Calculated properties

SCAN+rVV10 gives AgGaTe2 (I-42d) a volume of 29.9 Å³/atom. In the lab, AgGaTe2 (I-42d) shows a volume of 29.51 Å³/atom (diffraction).